Simulation summary

According to r2SCAN, O2 Si1 (space group No. 87) (remark: doubtful) has a directional harmonic mean hole mass ⟨1/mh*⟩⁻¹ of 3.405 m_e.
At the N12 level, Be1 Na2 P2 Sn1 (space group No. 156) shows a directional harmonic mean hole mass ⟨1/mh*⟩⁻¹ of 0.320 m_e, a Voigt–Reuss–Hill shear modulus of 21.90 GPa, a polycrystalline Young's modulus (Hill) of 56.11 GPa, a single-crystal elastic constant C11 of 127.4 GPa and a single-crystal elastic constant C12 of 27.53 GPa.
According to GLLB-SC, CO2 (space group R-3m) has a directional harmonic mean hole mass ⟨1/mh*⟩⁻¹ of 4.273 m_e.
At the r2SCAN level, gamma-TeO₂ (space group No. 19) ([010], [100] shear strain component = +6.75%) (remark: doubtful: two programs disagree under PBEsol) shows a directional harmonic mean hole mass ⟨1/mh*⟩⁻¹ of 3.415 m_e.
According to N12, Br6 C6 (space group No. 14) (biaxially strained by -0.75% in the (100) plane) has a directional harmonic mean hole mass ⟨1/mh*⟩⁻¹ of 2.478 m_e.
According to HSE06, O8 Ti1 Zr3 (space group No. 121) (biaxially strained by +0.8% in the (001) plane) (remark: doubtful) has a directional harmonic mean hole mass ⟨1/mh*⟩⁻¹ of 1.659 m_e.
At the rev-vdW-DF2 level, MgCu2SiSe4 (space group I-42m) shows a directional harmonic mean hole mass ⟨1/mh*⟩⁻¹ of 0.305 m_e.
At the optB88-vdW level, Al2STe2 (space group Imm2) shows a directional harmonic mean hole mass ⟨1/mh*⟩⁻¹ of 0.557 m_e.
At the LDA level, C₈H₇IO₂Ru (space group No. 2) (remark: doubtful) shows a directional harmonic mean hole mass ⟨1/mh*⟩⁻¹ of 9.270 m_e.
At the r2SCAN level, Br5 K1 Na4 (space group No. 71) shows a directional harmonic mean hole mass ⟨1/mh*⟩⁻¹ of 1.165 m_e.
At the mBJ level, Ba4 Ga1 O8 Ta1 (space group No. 65) (remark: doubtful) shows a directional harmonic mean hole mass ⟨1/mh*⟩⁻¹ of 2.132 m_e.
At the PBEsol level, Au1 Br4 Cl2 Cs2 Cu1 (space group No. 139) shows a directional harmonic mean hole mass ⟨1/mh*⟩⁻¹ of 0.269 m_e.
According to r2SCAN, Cl5 Cs2 Tl1 (space group No. 107) (+1.5% [110] uniaxial strain) has a directional harmonic mean hole mass ⟨1/mh*⟩⁻¹ of 2.282 m_e, an E_strain of 0.142 meV per atom and a uniaxial stress (tension positive) of 0.153 GPa.
According to r²SCAN+D3(BJ), Zr3Pt4Sb4 (space group I-42m) (remark: doubtful) has a directional harmonic mean hole mass ⟨1/mh*⟩⁻¹ of 0.496 m_e.
According to rVV10, H8 N2 S2 Sn4 (space group No. 15) (biaxially strained by +1% in the (001) plane) has a directional harmonic mean hole mass ⟨1/mh*⟩⁻¹ of 2.225 m_e, an E_strain of 0.274 meV per atom and an average in-plane normal stress (+ tensile, − compressive) of 0.247 GPa.
At the r2SCAN level, KF2H (space group R-3m) (remark: doubtful) shows a directional harmonic mean hole mass ⟨1/mh*⟩⁻¹ of 5.325 m_e.
At the HSE06+D3 level, C₁₈H₁₀Cl₂O₂Se₂ (space group No. 2) (external pressure of 2 GPa) (remark: doubtful) shows a directional harmonic mean hole mass ⟨1/mh*⟩⁻¹ of 4.077 m_e.
According to PBEsol, As1 Li1 S1 Se1 (space group No. 8) (biaxially strained by -0.5% in the (100) plane) has a directional harmonic mean hole mass ⟨1/mh*⟩⁻¹ of 0.219 m_e and a median energy of optical excitations of 1.080 eV.
According to r²SCAN+D3(BJ), C14H12O8S4 (space group P-1) (+3.6% uniaxial strain along [100], other dimensions held) (remark: doubtful) has a directional harmonic mean hole mass ⟨1/mh*⟩⁻¹ of 2.341 m_e.
At the GLLB-SC level, orthorhombic FeSi₂ (biaxially strained by -3% in the (100) plane) (remark: doubtful) shows a directional harmonic mean hole mass ⟨1/mh*⟩⁻¹ of 0.913 m_e. As measured, unstrained FeSi2 (Cmce) has a hole mass of 0.9 m_e (multi-band fit to Udono's measured conductivity).
According to PBEsol, Al1 Cs1 P2 Zn1 (space group No. 12) (remark: doubtful) has a directional harmonic mean hole mass ⟨1/mh*⟩⁻¹ of 0.884 m_e.
According to PBEsol, MgZn7S4Se4 (space group P3m1) has a directional harmonic mean hole mass ⟨1/mh*⟩⁻¹ of 0.382 m_e.
At the r2SCAN level, Br4 C6 F8 N2 O6 (space group No. 2) (remark: doubtful) shows a directional harmonic mean hole mass ⟨1/mh*⟩⁻¹ of 3.747 m_e.
According to rev-vdW-DF2, At2 Cl1 La1 (space group No. 160) has a directional harmonic mean hole mass ⟨1/mh*⟩⁻¹ of 0.481 m_e.